First-principles data

PBEsol run on wurtzite ZnTe in P63mc, -1% uniaxial strain along [0001] (remark: without LO-TO splitting) finished: highest Γ-point phonon frequency = 188 1/cm [measured: unstrained ZnTe (zinc blende, F-43m): highest zone-centre phonon 177 cm⁻¹ (single crystal, 300 K, off-resonance Raman)]
SevenNet-l3i5 (machine-learned potential) run on Mn3Co3GaPb in P4mm finished: volume = 13.3 A^3/atom
PBE run on GeO4Si in Cmmm, +0.5% biaxial strain in the (100) plane finished: computed electronic band gap = 2.56 eV
PET-OMAD-S (machine-learned potential) run on ClLi4N in R-3m, -3% biaxial strain in the (0001) plane finished: total energy per atom referenced to zero strain = 8.280 meV per atom, mean biaxial stress (tension positive) = -3.746 GPa
PBEsol+D3(BJ) run on GaS (gallium(II) sulfide) in R3m, +3.6% uniaxial strain along [0001], other dimensions held finished: conduction-band effective mass = 0.44 m0
PBE run on VSSe, sheet (remark: doubtful) finished: N(E) within ~0.2 eV of EF = 0.894 states/eV per atom
PBE0@PBE run on rhombohedral molybdenum disulfide, +1.5% biaxial strain in the (0001) plane finished: computed smallest valence-to-conduction band gap at the same k-point = 2.725 eV
PBE run on Fe6Ni4PrRe2 in Immm finished: volume = 13.3 A^3/atom
r2SCAN run on O8PbSiZr2 in I-4 finished: conduction-band effective mass = 0.93 m0
MACE-MPA-0 (machine-learned potential) run on NiPtSi2 in Pmc21, -2% uniaxial strain along [010] finished: volume = 13.6 A^3/atom
LDA run on Ti2VSnSe8 in P-3m1 finished: net magnetic moment μ = 0.00 μB/atom
LDA run on AsGaInN in P3m1 finished: computed electronic band gap = 0.00 eV
LDA run on MnPt2Se3 in P-3m1, on the lattice of Pt2HgSe3 finished: net magnetic moment μ = 0.78 μB/atom
vdW-DF-cx run on rock-salt PbTe in Fm-3m finished: Hill-averaged shear modulus GH = 26.58 GPa, Young's modulus E in the Hill approximation = 66.27 GPa, isotropic Poisson ratio (VRH) = 0.247 [measured: shear modulus 23.1 GPa, Young's modulus 54.1 GPa (rock salt, ultrasonic sound velocity), Poisson's ratio 0.27 (cubic, polycrystal, 293 K, isotropic average from single-crystal data)]
MACE-MPA-0 (machine-learned potential) run on YLuAl2O6 in P-3m1 finished: E_form = -3.43 eV atom⁻¹
PBEsol run on cubic double perovskite strontium magnesium tungstate, +3.6% biaxial strain in the (001) plane finished: computed electronic band gap = 2.67 eV [measured: unstrained Sr2MgWO6 (phase not stated): optical gap 3.6 eV (absorption onset, approximate)]